Simulation summary

elpasolite (AlNaK2F6) by MACE-MPA-0+D3(BJ) (machine-learned potential) => volume 13.6 Å^3/atom; vs experiment: volume 13.36 Å³/atom (diffraction)
rhombohedral SnGeTe2 [No. 160], +2% equibiaxial strain in (0001) by PET-MAD-S 1.6 (machine-learned potential) => volume 30.8 Å^3/atom
4H-SnS2 [P63mc], -0.8% biaxial strain in the (0001) plane by PBE+D3 => volume 23.1 Å^3/atom
cubic GaKO2 [No. 227], at p = 5 GPa by DFT (PBEsol) => volume 17.1 Å^3/atom; vs experiment: GaKO2 (Pbca) at ambient pressure: volume 15.07 Å³/atom (diffraction)
trigonal SnTiS3Se [No. 156] by PET-OMat-S+D3(BJ) (machine-learned potential) => volume 21.3 Å^3/atom
trigonal Nb3WSe7Te [No. 156] by PBE+D3(BJ) => volume 21.4 Å^3/atom
tetragonal Al4PSb3 [No. 115] by DFT (PBEsol) => volume 26.9 Å^3/atom
hexagonal PtO2 [No. 186], -3% axial strain in the [1-100] direction by PET-OMat-S+D3(BJ) (machine-learned potential) => volume 11.8 Å^3/atom
Co3Ir [Pmm2], +2% biaxial strain in the (001) plane by SevenNet-0 (machine-learned potential) => volume 11.9 Å^3/atom
orthorhombic Ge15C [No. 38] by GFN1-xTB (tight binding) => volume 22.7 Å^3/atom
monoclinic CuW3Ti2 [No. 5], at p = 12 GPa by DFT-LDA => volume 14.2 Å^3/atom
monoclinic CrTiHf2N4 [No. 10], +1.5% equibiaxial strain in (100) by PET-OMat-S (machine-learned potential) => volume 10.7 Å^3/atom